Computed values

A sheet of Sn2GeS6 was studied in r2SCAN+D3(BJ), where its electron affinity equals 5.30 eV. Within PBEsol, BaPbTi$_2$O$_6$ (No. 123) is found to have a density of 7.208 g/cm³, a mean distance to the nearest neighbour of 2.132 Å, a lattice constant a of 3.955 Å, a lattice constant c of 7.897 Å and a mean distance from the Ti site to its 6 nearest neighbours of 1.976 Å. Measurements on unstrained K2Se (cubic, Fm-3m) find a density of 2.29 g/cm³ (298 K). Within PBEsol, antifluorite potassium selenide (No. 225) (under biaxial strain of +3% in the (001) plane) is found to have a density of 2.270 g/cm³, a mean distance to the nearest neighbour of 3.344 Å, a shortest distance from Se to its first shell of neighbours of 3.344 Å, a longest distance from Se to its first shell of neighbours of 3.344 Å and a strain normal to the (001) plane of -1.960 %. Ni$_2$Cu$_5$ (No. 12) (under biaxial strain of +3.6% in the (001) plane) was studied in PBEsol, where its lattice constant a equals 8.575 Å, its lattice constant b equals 2.586 Å, its lattice constant c equals 7.111 Å, its density equals 9.173 g/cm³, its mean distance to the nearest neighbour equals 2.458 Å and its shortest distance from Cu to its first shell of neighbours equals 2.455 Å. Within PBE+D4, In$_2$B$_4$N$_3$P$_3$ (No. 8) (remark: doubtful: it includes the strain energy of another functional's geometry) is found to have an energy of formation of -0.13 eV/atom. Experimentally, TaO2F (Pm-3m) has an optical gap of 4.1 eV (powder, diffuse reflectance). Within HSE06@PBE, TaO$_2$F (tantalum dioxyfluoride) (No. 123) is found to have a calculated band gap of 3.37 eV. Within PBEsol, HfZr3Si4 (Pmmm) is found to have a density of states within about 0.2 eV of the Fermi level of 0.462 states/eV per atom. When NbAs (tetragonal, I41md) is measured, the bulk modulus is 180 GPa (high-pressure XRD). Within PBEsol, NbAs (niobium arsenide) (No. 225) is found to have a bulk modulus of 160 GPa. ordered MoSSe$_{0.5}$Te$_{0.5}$ (No. 156) (under biaxial strain of -1.2% in the (0001) plane) was studied in PBE+D3(BJ), where its lattice constant a equals 3.220 Å, its lattice constant c equals 12.67 Å, its density equals 6.753 g/cm³, its mean distance to the nearest neighbour equals 2.491 Å, its shortest distance from Te to its first shell of neighbours equals 2.688 Å and its longest distance from Te to its first shell of neighbours equals 2.688 Å. Pb$_2$SnTiO$_6$ (No. 87) (under biaxial strain of +2% in the (100) plane) was studied in PET-MAD-S 1.6 (machine-learned potential), where its volume equals 13.1 Å³/atom. MoGeSi (I4mm) (-1.2% biaxial strain in the (110) plane) was studied in PBEsol, where its calculated band gap equals 0.00 eV. AuCuSn2 (P-3m1) (-1.5% biaxial strain in the (0001) plane) was studied in PBEsol, where its density of states within about 0.4 eV of the Fermi level equals 0.324 states/eV per atom, its energy relative to the unstrained cell equals 5.306 meV/atom and its mean in-plane stress, positive in tension equals -2.532 GPa. Experiment gives unstrained TiH2 (phase not stated) a bulk modulus of 142 GPa. Within SevenNet-l3i5 (machine-learned potential), TiH$_2$ (titanium hydride) (No. 139) (using the ZrH$_2$ cell parameters) is found to have a bulk modulus of 57 GPa. ZnV2O6 (C2) (+0.8% biaxial strain in the (001) plane) was studied in r2SCAN (remark: doubtful: this method may have relaxed the cell to another structure than the given one), where its mean electron mass equals 4.08 m_e. NaGe$_2$N$_3$ (No. 36) was studied in RPBE, where its calculated band gap equals 2.36 eV. Cs$_3$TaNb$_2$O$_9$ (No. 99) was studied in MACE-MPA-0+D3(BJ) (machine-learned potential), where its bulk modulus equals 63 GPa. ordered PtGe$_{0.125}$Si$_{0.875}$ (No. 6) (-3% strain along the [001] axis, no transverse cell relaxation) was studied in PBEsol, where its mean distance to the nearest neighbour equals 2.408 Å, its shortest distance from Ge to its first shell of neighbours equals 2.477 Å and its longest distance from Ge to its first shell of neighbours equals 2.846 Å. Within PBE+U, Ag$_3$NiO$_3$ (No. 136) is found to have a largest spin moment on one atom of 0.000 μB. In experiments on unstrained AlP (zincblende, F-43m), the band gap is 2.45 eV (298 K, indirect). zinc-blende aluminum phosphide (No. 216) (using the GaP cell parameters) was studied in GW (G₀W₀@PBE), where its calculated band gap equals 2.36 eV. Within PBE, ZnWO4 (P2/c) is found to have a calculated smallest direct gap of 2.868 eV. Within PBE, MnFe$_7$ (No. 10) (under biaxial strain of +3% in the (001) plane) (remark: doubtful) is found to have an energy relative to the unstrained cell of 19.79 meV/atom. Within LDA, SrScCuS$_3$ (No. 63) is found to have a calculated smallest direct gap of 1.049 eV. Within PBEsol, ordered Ru$_3$Ge$_{0.5}$Sn$_{0.5}$ (No. 166) is found to have a calculated band gap of 0.00 eV. Within r2SCAN, a sheet of PtSe2 (+1% uniaxial strain in its plane, at right angles to a shortest lattice vector) is found to have an energy relative to the unstrained cell of 0.905 meV/atom, a uniaxial stress, positive in tension of 0.754 N/m and a hole mass (harmonic mean over directions) of 2.613 m_e. ZrN (zirconium nitride) (No. 225) (using the TiN cell parameters) was studied in PBEsol, where its density of states within about 0.2 eV of the Fermi level equals 0.256 states/eV per atom and its mean Fermi velocity equals 12.29 10⁵ m/s. Within PBEsol, NaCoO$_2$ (sodium cobalt oxide) (No. 59) is found to have a density of states within about 0.2 eV of the Fermi level of 0.770 states/eV per atom and a spin polarisation near the Fermi level of -68.67 %. Within LDA, a two-dimensional structure of HfPtSe$_2$Te$_2$ (biaxial strain ε$_∥$ = -0.75%) is found to have a mean distance to the nearest neighbour of 2.580 Å, a height between the outermost atoms of 3.474 Å, a shortest distance from Te to its first shell of neighbours of 2.638 Å and a longest distance from Te to its first shell of neighbours of 2.907 Å. Within HSE06@PBE, ordered Hf$_{0.25}$Zr$_{0.75}$S$_2$ (No. 121) is found to have a calculated band gap of 2.05 eV. Ti$_4$Nb$_3$Al$_9$ (No. 123) (under biaxial strain of -2% in the (001) plane) was studied in revTPSS, where its volume equals 15.7 Å³/atom. When PtS2 (P-3m1) is measured, a = 3.54, c = 5.02 Å (CdI2 type (C6)) and the density is 7.66 g/cm³ (298 K). Within PBE+D3(BJ), PtS$_2$ (platinum disulfide) (No. 164) is found to have a lattice constant a of 3.584 Å, a lattice constant c of 4.639 Å, a density of 8.340 g/cm³ and a mean distance to the nearest neighbour of 2.396 Å. CuPt-ordered In$_{0.5}$Ga$_{0.5}$Sb (No. 160) was studied in PBEsol, where its volume equals 31.6 Å³/atom. Within mBJ, ordered Ta$_{0.75}$Nb$_{0.25}$NO (No. 8) (+3% biaxial strain parallel to (001), zero out-of-plane strain) is found to have a mean electron mass of 1.44 m_e.